Computed values

Task: estimate the r²SCAN result for potassium trichloride (KCl3) in P4/mmm.
Answer: average volume per atom 37.0 A^3/atom

Q: What does r²SCAN give for Bi1 Gd1 Hf1 O2 in I4mm?
A: The average volume per atom is 17.9 A^3/atom.

Task: estimate the r²SCAN result for Cs3 Er2 F9 in R3m.
Answer: average volume per atom 20.9 A^3/atom

Task: estimate the r2SCANh result for garnet-type Ca3Lu2Ge3O12.
Answer: average volume per atom 12.8 A^3/atom

Q: What does r2SCAN+U give for F6 Mn1 Pd1 in Fm-3m?
A: The average volume per atom is 15.2 A^3/atom.

Q: What does r2SCAN+rVV10 give for MgTeO3 in R3c?
A: The average volume per atom is 13.1 A^3/atom.

Q: What does r²SCAN give for thallium(III) fluoride (TlF3) in R-3c?
A: The average volume per atom is 15.7 A^3/atom.
Experimentally, TlF3 (Pnma) has a volume of 12.25 Å³/atom (diffraction).

Task: estimate the r²SCAN result for F1 Na1 O2 Ti1 in Pnma.
Answer: average volume per atom 11.1 A^3/atom

Task: estimate the r²SCAN result for Co2 Fe1 Ir2 in I4/mmm.
Answer: average volume per atom 12.8 A^3/atom

Q: What does r²SCAN give for Fe1 La1 Mg2 Ni8 in R-3m?
A: The average volume per atom is 13.6 A^3/atom.

Task: estimate the r²SCAN result for N1 Pa1 Se1 in P4/nmm.
Answer: average volume per atom 17.7 A^3/atom

Q: What does r2SCAN+rVV10 give for Eu1 H2 Lu1 O4 in P21/m?
A: The average volume per atom is 10.9 A^3/atom.

Q: What does GGA-PBE give for chalcopyrite lithium gallium telluride?
A: The average volume per atom is 30.7 A^3/atom.

Q: What does r²SCAN give for FeCo6Cu in R-3m?
A: The average volume per atom is 11.1 A^3/atom.

Task: estimate the r2SCAN+rVV10 result for I6 Tc1 V1 in Pmn21.
Answer: average volume per atom 35.0 A^3/atom

Q: What does GGA-PBE give for boron phosphate (BPO4) in Cc?
A: The average volume per atom is 11.2 A^3/atom.
When BPO4 (P3121) is measured, the volume is 9.48 Å³/atom (diffraction).

Q: What does GGA-PBE give for CrPd7C in I4mm?
A: The average volume per atom is 14.4 A^3/atom.

Q: What does r2SCAN+rVV10 give for Ba1 P4 in I-4m2?
A: The average volume per atom is 26.4 A^3/atom.

Q: What does r²SCAN give for Cr5 Na1 S8 in P2/m?
A: The average volume per atom is 18.5 A^3/atom.

Q: What does r²SCAN give for Cl3 Li4 N3 in C2/m?
A: The average volume per atom is 14.6 A^3/atom.

Task: estimate the r2SCAN+U result for F5 Lu1 Mo1 in P4/m.
Answer: average volume per atom 21.2 A^3/atom

Q: What does r2SCAN+rVV10 give for Au1 Br6 Cu1 K2 in I4/m (non-spin-polarized)?
A: The average volume per atom is 29.1 A^3/atom.

Task: estimate the r²SCAN result for AlB2-type TiB2 in P6/mmm.
Answer: average volume per atom 8.5 A^3/atom
Experiment gives it a volume of 8.55 Å³/atom (diffraction).

Task: estimate the r²SCAN result for Mn3NiN in P4/mmm.
Answer: average volume per atom 11.9 A^3/atom
In experiments on Mn3NiN (Pm-3m), the volume is 11.74 Å³/atom (diffraction).